formula  space group  case  theory  remark  result  experimental value
Nb1 O4 Ti1  R-3m  -  LDA  -  density of states within about 0.2 eV of the Fermi energy 0.706 states/eV per atom; spin polarisation in the vicinity of the Fermi level 66.70 %; highest spin magnetic moment among all atomic sites 0.459 μB  -
Bi2Mn2O3Se2  I4/mmm  -  GGA-PBE  not the ground state  density of states within about 0.2 eV of the Fermi energy 0.333 states/eV per atom; spin polarisation in the vicinity of the Fermi level -3.06 %; highest spin magnetic moment among all atomic sites 3.476 μB  -
As1 Nb1 P1 Ta1  Cm  (010) in-plane biaxial strain of -2.25%  GGA-PBE  -  density of states within about 0.2 eV of the Fermi energy 0.152 states/eV per atom; strain energy Es 14.59 meV atom⁻¹; average in-plane stress (σxx + σyy)/2 (tensile > 0) -6.229 GPa  -
HfTe2  P-3m1  -  LDA  -  density of states within about 0.2 eV of the Fermi energy 0.309 states/eV per atom; mean carrier speed at the Fermi energy 5.480 10⁵ m/s  -
Br2 Sc1  Fm-3m  -  rev-vdW-DF2  -  density of states within about 0.2 eV of the Fermi energy 1.992 states/eV per atom; mean carrier speed at the Fermi energy 1.182 10⁵ m/s  -
SnSi3Ge4  R3m  -2.25% biaxial strain in the (0001) plane, other dimensions held  r²SCAN  -  density of states within about 0.2 eV of the Fermi energy 0.058 states/eV per atom  -
L12 ScAl3  -  -  GGA-PBEsol  -  density of states within about 0.2 eV of the Fermi energy 0.329 states/eV per atom; mean carrier speed at the Fermi energy 7.163 10⁵ m/s; G_VRH 73.28 GPa; Young's modulus E in the Hill approximation 173.6 GPa; C11 184.9 GPa; C12 44.99 GPa  shear modulus 68 GPa, Young's modulus 166 GPa (L1_2, 298 K)
SnHfSe4  Cmmm  -  revTPSS  -  density of states within about 0.2 eV of the Fermi energy 0.174 states/eV per atom  -
B2 Fe1 Ni1  Imma  (001) biaxial strain, ε∥ = +4.5%, ε⊥ = 0  LDA  -  density of states within about 0.2 eV of the Fermi energy 0.540 states/eV per atom; spin polarisation in the vicinity of the Fermi level -46.28 %; highest spin magnetic moment among all atomic sites 0.801 μB  -
Au2 Cd1 Co4 Li1  Pmmm  -  LDA  -  density of states within about 0.2 eV of the Fermi energy 1.222 states/eV per atom; spin polarisation in the vicinity of the Fermi level -74.27 %; highest spin magnetic moment among all atomic sites 1.496 μB  -
CoNiSi4  P4/mmm  -  LDA  -  density of states within about 0.2 eV of the Fermi energy 0.206 states/eV per atom  -
Co6 Nb1 Ta1  P4/mmm  uniaxial strain ε = +1% along [100]  LDA  -  density of states within about 0.2 eV of the Fermi energy 0.999 states/eV per atom; strain energy Es 1.121 meV atom⁻¹; uniaxial stress (tension positive) 2.654 GPa  -
SrCu2N2  P2/m  -0.75% biaxial strain in the (010) plane  GGA-PBEsol  -  density of states within about 0.2 eV of the Fermi energy 0.706 states/eV per atom; strain energy Es 1.063 meV atom⁻¹; average in-plane stress (σxx + σyy)/2 (tensile > 0) -1.478 GPa  -
N2 Ti1 Zr1  P4/mmm  -  GGA-PBEsol  -  density of states within about 0.2 eV of the Fermi energy 0.424 states/eV per atom; mean carrier speed at the Fermi energy 7.162 10⁵ m/s  -
C1 Hf4 N3  Pm-3m  -  LDA (VWN)  -  density of states within about 0.2 eV of the Fermi energy 0.274 states/eV per atom  -
As2 Ge1 S2 Te2  I-4m2  -  GGA-PBE  -  density of states within about 0.2 eV of the Fermi energy 0.360 states/eV per atom  -
Fe1 O1  C2/m  -  GGA-PBE  -  density of states within about 0.2 eV of the Fermi energy 0.600 states/eV per atom; spin polarisation in the vicinity of the Fermi level -19.57 %; highest spin magnetic moment among all atomic sites 3.224 μB  Fe1 O1 (Fm-3m): ordered moment 4.03 μB (for Fe, for the composition Fe₀.₉₉O, at 8 K, by neutron diffraction, on a powder)
fcc Ir  Fm-3m  -  revTPSS  -  density of states within about 0.2 eV of the Fermi energy 0.913 states/eV per atom; mean carrier speed at the Fermi energy 7.882 10⁵ m/s; direction-averaged Drude plasma frequency 10.66 eV; ⟨ρλ⟩ (orientational average) 3.707 10⁻¹⁶ Ω m²  Ir (Fm-3m): product of resistivity and mean free path 3.8 10⁻¹⁶ Ω m² (film, 295 K, by Fuchs' model, Fuchs-Sondheimer fit of resistivity against thickness)
HfZrWC  P-6m2  -1% uniaxial strain along [0001]  RPBE  -  density of states within about 0.2 eV of the Fermi energy 0.886 states/eV per atom; strain energy Es 1.088 meV atom⁻¹; uniaxial stress (tension positive) -2.263 GPa  -
C1 Fe4  Pm-3m  constrained to the V4C lattice  GGA-PBE  -  density of states within about 0.2 eV of the Fermi energy 1.033 states/eV per atom; spin polarisation in the vicinity of the Fermi level -57.57 %; highest spin magnetic moment among all atomic sites 3.082 μB  -
MnP-type CoAs  -  (001) in-plane biaxial strain of +1.5%  GGA-PBE  -  density of states within about 0.2 eV of the Fermi energy 0.622 states/eV per atom; spin polarisation in the vicinity of the Fermi level 5.95 %; highest spin magnetic moment among all atomic sites 0.195 μB; strain energy Es 5.122 meV atom⁻¹; average in-plane stress (σxx + σyy)/2 (tensile > 0) 3.837 GPa  -
Se4 Ta1 Zr1  P2/m  -  AM05  -  density of states within about 0.2 eV of the Fermi energy 0.372 states/eV per atom  -
Al2 Co1 Mn1  P4/mmm  (110) in-plane biaxial strain of +1.2%  GGA-PBEsol  -  density of states within about 0.2 eV of the Fermi energy 0.685 states/eV per atom; mean carrier speed at the Fermi energy 2.878 10⁵ m/s; spin polarisation in the vicinity of the Fermi level -66.60 %; highest spin magnetic moment among all atomic sites 1.595 μB; strain energy Es 3.123 meV atom⁻¹; average in-plane stress (σxx + σyy)/2 (tensile > 0) 3.114 GPa  -
Hf1 N4 Ti3  C2/m  (100) in-plane biaxial strain of -2%  GGA-PBE  -  density of states within about 0.2 eV of the Fermi energy 0.409 states/eV per atom; strain energy Es 13.27 meV atom⁻¹; average in-plane stress (σxx + σyy)/2 (tensile > 0) -10.64 GPa  -